pyrophanite (MnTiO3) in R-3 by r2SCANh → theoretical E_gap 3.1 eV
orthorhombic GeS2 in Fdd2 by r²SCAN → cohesive energy 3.66 eV per atom [experiment: GeS2 (phase not stated): cohesive energy = 3.63 eV per atom (heats of formation)]
cotunnite-type PbBr2 by PBEsol → atomic volume 30 A^3/atom [experiment: volume = 30.34 Å³/atom (diffraction)]
1T-ZrS2 in P-3m1 by BLYP (remark: it relaxed far from the starting structure) → formation enthalpy -1.7 eV per atom [experiment: formation enthalpy = -138 kcal/mol (298 K)]
ytterbium arsenide (YbAs) in Fm-3m by r2SCAN-L → atomic volume 24 A^3/atom [experiment: volume = 23.12 Å³/atom (diffraction)]
LuNi2B2C in I4/mmm by PBE+D3 → net magnetic moment μ 0.0 Bohr magnetons per atom
BSb in F-43m by BLYP → formation enthalpy 0.4 eV per atom
indium telluride (InTe) in Fm-3m by r²SCAN (remark: the same as without the splitting, since it is a metal in r²SCAN) → maximum phonon frequency at Γ with the non-analytical term correction 81.9 cm-1
Fe2(SeO3)3 in P63/m by LAK → theoretical Eg (direct) 2.35 eV
spinel HgIn2S4 by BLYP → lattice constant a 11.291 Å [experiment: a = 10.812 Å]
Ca(OH)2 in P-3m1 by vdW-DF-cx (remark: without LO-TO splitting) → highest Γ-point phonon frequency 3628 cm-1 [experiment: highest zone-centre phonon = 3620 cm⁻¹ (Raman spectroscopy)]
trippkeite (CuAs2O4) by LAK → compression modulus 39 GPa
strontium niobium oxide (Sr5Nb4O15) in P-3c1 by HSE06+D3 → clamped-ion dielectric permittivity ε(∞) 4.25
dwornikite (NiSO4·H2O) by revPBE → lattice constant a 6.850 Å, cell length b 7.932 Å, unit-cell edge length c 7.618 Å, lattice angle β 115.50 deg [experiment: a = 6.829, b = 7.605, c = 7.463 Å (monoclinic kieserite type (alpha), single crystal, 293 K, C2/c setting, single-crystal XRD, on the paper's own axes)]
Heusler Ru2MnSi by vdW-DF-cx → atomic volume 13 A^3/atom
beta-FeSe in P4/nmm by PBE+D3 → longitudinal elastic wave velocity 3.42 km/s, transverse acoustic velocity 2.07 km/s, Debye temperature (ΘD) 242 K [experiment: Debye temperature = 210 K (calorimetric, specific heat)]
Li2MoO3(TeO3) in P21/c by optB88-vdW → formation enthalpy -2.0 eV per atom
zinc blende InSb in F-43m by vdW-DF2 → compression modulus 28 GPa [experiment: bulk modulus = 47 GPa (zincblende)]
thallium vanadium sulfide (Tl3VS4) in I-43m by SCAN → lattice constant a 7.565 Å [experiment: a = 7.51 Å]
CoGa3 intermetallic in P42/mnm by optB86b-vdW → lattice constant a 6.224 Å, unit-cell edge length c 6.430 Å [experiment: a = 6.23, c = 6.431 Å]
filled skutterudite PrFe4P12 by r2SCAN+rVV10 → compression modulus 169 GPa
Cs2AgBiCl6 double perovskite in Fm-3m by HSEsol → theoretical E_gap 2.7 eV [experiment: band gap = 2.77 eV (double perovskite)]
Cu2ZnGeSe4 in I-4, on the r2SCAN structure by HSE06 with spin-orbit coupling → theoretical E_gap 1.0 eV [experiment: band gap = 1.38 eV (powder, diffuse reflectance)]
orthorhombic perovskite SrPbO3, on the r2SCAN structure by DD-RSH-CAM with spin-orbit coupling → theoretical E_gap 1.8 eV [experiment: band gap = 1.76 eV (optical)]